ThFe6Ni6 (space group P4/nmm) by r2SCAN with spin-orbit coupling in second variation → r2SCAN m_orb at the site with the largest local moment 0.043 μ_B
HfZr3O8 (space group P-1) by r2SCAN meta-GGA → bulk elastic modulus 193 GPa
Al5RuO9 (space group P321) by r2SCAN meta-GGA → shear modulus 151.6 GPa, E 380 GPa
PrCoO3 (space group Cmcm), double counting: following, kelvin: 600 by PBEsol+DMFT at 600 K, paramagnetic (remark: 4f levels left out; 4f moments left out) → PM-phase electronic gap within DMFT 2.4 eV, largest long-lived local moment along one axis in paramagnetic DMFT 3.61 μ_B, largest single-axis instantaneous local moment from dynamical mean-field theory 3.66 μ_B
CaSc2O4 (space group C2/m) by r2SCAN meta-GGA → shear modulus 74 GPa, E 188 GPa
FeRuSi2 (space group P21), double counting: fixed, bands: pbesol, kelvin: 600 by PBEsol+DMFT at 600 K with a fixed double counting → spectral weight on magnetic ions normalised to the total at the poorer edge of the DMFT energy gap, assigned 0 if there is no gap or a broad band sets it 0.00 %
NbN (space group P-62m) by DFT (PBEsol) → mass density 7.89 g/cm³, ΔE vs. competing phases 5 meV/atom, electronic DOS g(EF) 0.15 per eV per atom; vs lab value: NbN (NaCl type, Fm-3m): density = 8.4 g/cm³
V3O5 (space group Cmc21) by r2SCAN+U → highest magnetic moment on any atom 1.45 μ_B, magnetisation μ0M 0.65 T, energy of the lowest non-ferromagnetic order relative to the ferromagnetic state 1.7 meV per magnetic atom; vs lab value: V3O5 (P2/c): ordered moment = 1.05 μB (for V, 1.5 K, neutron powder diffraction)
calcite-type MgCO3 by r2SCAN meta-GGA → mass density 3.02 g/cm³, ΔE vs. competing phases -150 meV/atom, energy of cohesion 5.78 eV/atom; vs lab value: density = 2958 kg/m³, or 2.958 g/cm³ (trigonal, 298 K), cohesive energy = 2707.7 kJ/mol (298.15 K, atomisation enthalpy at 298 K)
La2CoZn4 (space group P4/nmm), double counting: fixed, kelvin: 600 by PBEsol+DMFT at 600 K with a fixed double counting, paramagnetic → band gap of the paramagnetic state from DMFT 0.0 eV, mass renormalisation factor within DMFT 1.10, γ per formula unit (DMFT) 12.7 mJ/(mol K²), largest long-lived local moment along one axis in paramagnetic DMFT 0.20 μ_B, largest single-axis instantaneous local moment from dynamical mean-field theory 1.41 μ_B
Ti3CrCo4Si4 (space group Pmc21) by r2SCAN meta-GGA → average volume per atom 13 Å³ per atom
Sr3YSb3 (space group R3c), non-spin-polarized by r2SCAN meta-GGA → average volume per atom 34 Å³ per atom